First-principles data

Formula; Symmetry; Case; lab value; Functional; Remark; Result
ErZnPb; F-43m; +1.5% biaxial strain in the (001) plane; -; DFT (PBEsol); not the ground state; "density 9.737 g/cm³; mean distance to the nearest neighbour 2.899 Å; shortest distance from Zn to its first shell of neighbours 2.899 Å; longest distance from Zn to its first shell of neighbours 2.899 Å; strain normal to the (001) plane -0.935 %"
Au6GaSi2; P-62m; -; -; DFT (PBEsol); -; density 14.62 g/cm³
PbZrS3; R3m; -; -; rev-vdW-DF2; -; "density 5.323 g/cm³; mean distance to the nearest neighbour 2.614 Å; lattice constant a 3.737 Å; lattice constant c 30.53 Å; mean distance from the S site to its 3 nearest neighbours 2.613 Å"
Ga2AlP3; R3; -; -; DFT (PBE); -; "density 3.439 g/cm³; mean distance to the nearest neighbour 2.381 Å; lattice constant a 6.726 Å; lattice constant c 19.18 Å; mean distance from the P site to its 4 nearest neighbours 2.384 Å"
VWSSe3; P3m1; -; -; PBE+D3(BJ); -; "density 7.377 g/cm³; mean distance to the nearest neighbour 2.463 Å; lattice constant a 3.247 Å; lattice constant c 12.42 Å; mean distance from the V site to its 6 nearest neighbours 2.470 Å"
double perovskite Ba2CaTeO6; -; -; density = 6.04 g/cm³ (perovskite-type, X-ray density), a = 8.354 Å (cubic double perovskite (elpasolite type), single crystal, 293 K, single-crystal X-ray diffraction); DFT (PBEsol); -; "density 6.039 g/cm³; mean distance to the nearest neighbour 2.178 Å; lattice constant a 8.397 Å; mean distance from the Ca site to its 6 nearest neighbours 2.259 Å"
Sr5OSe4; I4/mmm; -; -; DFT (PBEsol); -; "density 4.625 g/cm³; mean distance to the nearest neighbour 2.858 Å; lattice constant a 4.306 Å; lattice constant c 29.81 Å; mean distance from the Sr site to its first shell of neighbours 2.992 Å"
zinc-blende MgSe; -; -; MgSe (phase not stated): density = 4.21 g/cm³; DFT (PBEsol); -; "density 3.279 g/cm³; mean distance to the nearest neighbour 2.571 Å; lattice constant a 5.937 Å; mean distance from the Mg site to its 4 nearest neighbours 2.571 Å"
Ga2NP; P-4m2; -; -; DFT (PBE); -; "density 4.794 g/cm³; mean distance to the nearest neighbour 2.128 Å; lattice constant a 3.568 Å; lattice constant c 5.020 Å; mean distance from the Ga site to its 4 nearest neighbours 2.188 Å"
GaB5N3As3; Cm; -; -; DFT (PBEsol); -; "density 5.138 g/cm³; mean distance to the nearest neighbour 1.727 Å; lattice constant a 5.355 Å; lattice constant b 9.243 Å; lattice constant c 5.393 Å; β of the conventional cell 109.0 °"
Ag2SnTe3; Cc; -; -; DFT (PBEsol); -; "density 6.140 g/cm³; mean distance to the nearest neighbour 2.733 Å; lattice constant a 7.762 Å; lattice constant b 13.54 Å; lattice constant c 7.812 Å; β of the conventional cell 109.1 °"
Hf4VN5; R-3m; -; -; DFT (PBEsol); -; "density 12.86 g/cm³; mean distance to the nearest neighbour 2.196 Å; lattice constant a 3.139 Å; lattice constant c 37.89 Å; mean distance from the Hf site to its 6 nearest neighbours 2.228 Å"
AgMo7; Im-3m; -; -; DFT (PBEsol); -; "density 10.48 g/cm³; mean distance to the nearest neighbour 2.717 Å; lattice constant a 6.275 Å; mean distance from the Ag site to its 8 nearest neighbours 2.717 Å"
Sc2InAlO6; R3; -; -; DFT-LDA; -; "density 5.086 g/cm³; mean distance to the nearest neighbour 1.964 Å; lattice constant a 5.206 Å; lattice constant c 13.68 Å; mean distance from the In site to its 6 nearest neighbours 2.173 Å"
Ti3Sn; Pm-3m; -; Ti3Sn (P63/mmc): density = 6 g/cm³; DFT (PBEsol); -; "density 6.263 g/cm³; mean distance to the nearest neighbour 2.908 Å; lattice constant a 4.112 Å; mean distance from the Sn site to its 12 nearest neighbours 2.908 Å"
AgCuAl2Se4; I-4; -; -; DFT (PBEsol); -; "density 4.956 g/cm³; mean distance to the nearest neighbour 2.429 Å; lattice constant a 5.717 Å; lattice constant c 11.10 Å; mean distance from the Al site to its 4 nearest neighbours 2.410 Å"
GaAlN2; P3m1; at 12 GPa; -; DFT (PBEsol); -; "density 5.008 g/cm³; mean distance to the nearest neighbour 1.874 Å; shortest distance from Ga to another atom 1.899 Å"
trigonal Se; P3121; -; density = 4.79 g/cm³ (metallic, 298 K), a = 4.364, c = 4.959 Å (gray, hexagonal); DFT (PBE); -; "density 4.439 g/cm³; mean distance to the nearest neighbour 2.402 Å; lattice constant c 5.046 Å; mean distance from the Se site to its 2 nearest neighbours 2.402 Å"
ordered Zr0.25Hf0.75Si; Pmm2; -; -; DFT (PBE); -; "density 8.578 g/cm³; mean distance to the nearest neighbour 2.717 Å; lattice constant a 3.902 Å; lattice constant b 7.551 Å; lattice constant c 4.856 Å; mean distance from the Hf site to its first shell of neighbours 2.953 Å"
Pb3GeSn2; Cm; -; -; DFT (r2SCAN); -; "density 7.114 g/cm³; mean distance to the nearest neighbour 2.773 Å; lattice constant a 15.53 Å; lattice constant b 4.648 Å; lattice constant c 6.673 Å; β of the conventional cell 115.4 °"
Al4C3; R-3m; -; density = 3 g/cm³ (X-ray density, X-ray diffraction), a = 3.33, c = 24.89 Å (X-ray diffraction); PBE+D3(BJ); -; "density 3.309 g/cm³; mean distance to the nearest neighbour 2.011 Å; lattice constant a 3.235 Å; lattice constant c 23.91 Å; mean distance from the Al site to its first shell of neighbours 2.171 Å"
AuMg3; P-6m2; -; -; DFT (PBEsol); -; "density 5.483 g/cm³; mean distance to the nearest neighbour 2.866 Å; lattice constant a 3.187 Å; lattice constant c 9.294 Å; mean distance from the Mg site to its 12 nearest neighbours 3.112 Å"
Rb4Sb3Br3; Cm; -; -; DFT (PBEsol); -; "density 3.947 g/cm³; mean distance to the nearest neighbour 3.144 Å; lattice constant a 9.638 Å; lattice constant b 8.661 Å; lattice constant c 10.40 Å; β of the conventional cell 113.5 °"
PbHg2S2Se; P3m1; -; -; DFT (PBE); -; "density 6.653 g/cm³; mean distance to the nearest neighbour 2.677 Å; lattice constant a 4.377 Å; lattice constant c 11.31 Å; mean distance from the Hg site to its 4 nearest neighbours 2.668 Å"